Simulation summary

IrCo2Si6 (space group P-3m1, #164) | SevenNet-0 (machine-learned potential) (remark: without LO-TO splitting) | highest phonon wavenumber at q = 0 (without LO–TO splitting): 389 cm⁻¹
ordered K0.8Na0.2Cl (space group R-3m, #166), biaxially strained by -1.2% in the (0001) plane | GGA-PBE | lattice parameter along the a axis: 4.353 Å | c-axis lattice parameter: 54.88 Å | density ρ: 1.972 g/cm3 | mean nearest-neighbour distance: 3.090 Å | d_min(K–first shell): 3.151 Å | longest K–X distance (X = first-shell neighbor): 3.152 Å
zinc-blende GeC (space group F-43m) | DFT-LDA | theoretical band gap: 1.59 eV
Fe3RhN (space group Pm-3m, #221), biaxially strained by +0.8% in the (111) plane | DFT-LDA | net magnetic moment μ: 1.39 Bohr magnetons per atom [experimental value: unstrained Fe3RhN (Pm-3m): saturation moment per atom = 1.66 μB (powder, saturation magnetisation)]
SiO2 (space group Ima2, #46) | GGA-PBEsol | volume: 18.2 Å3/atom [experimental value: SiO2 (P3121): volume = 12.58 Å³/atom (diffraction)]
Cd4SeTe3 (space group P3m1), -2% biaxial strain in the (0001) plane | PET-OMAD-S (machine-learned potential) | volume: 31.9 Å3/atom
Ba2TiPbO6 (space group Amm2, #38), -1.5% uniaxial strain parallel to [100] | GGA-PBEsol | lattice parameter along the a axis: 7.996 Å | unit cell dimension b: 5.952 Å | c-axis lattice parameter: 6.030 Å | density ρ: 7.241 g/cm3 | mean nearest-neighbour distance: 2.112 Å | d_min(Ti–first shell): 1.823 Å
ordered AlP0.5Sb0.5 (space group R3m, #160) | GGA-PBE | volume: 25.4 Å3/atom
HfVO4 (space group P21/c, #14) | MACE-MPA-0 (machine-learned potential) | bulk modulus K: 217 GPa
Bi2InGaO6 (space group P-6m2, #187), keeping the Y2InGaO6 lattice | GGA-PBE | theoretical band gap: 1.36 eV
Bi4Sb2Te5Se (space group P3m1, #156), (0001)-plane biaxial strain: +3%, cell clamped out of plane | PBE+D3(BJ) | theoretical band gap: 0.00 eV
rocksalt SrTe, biaxially strained by -0.8% in the (001) plane | GGA-PBEsol | theoretical direct band gap: 2.255 eV [experimental value: unstrained SrTe (Fm-3m): smallest direct gap = 3.6 eV (optical spectroscopy)]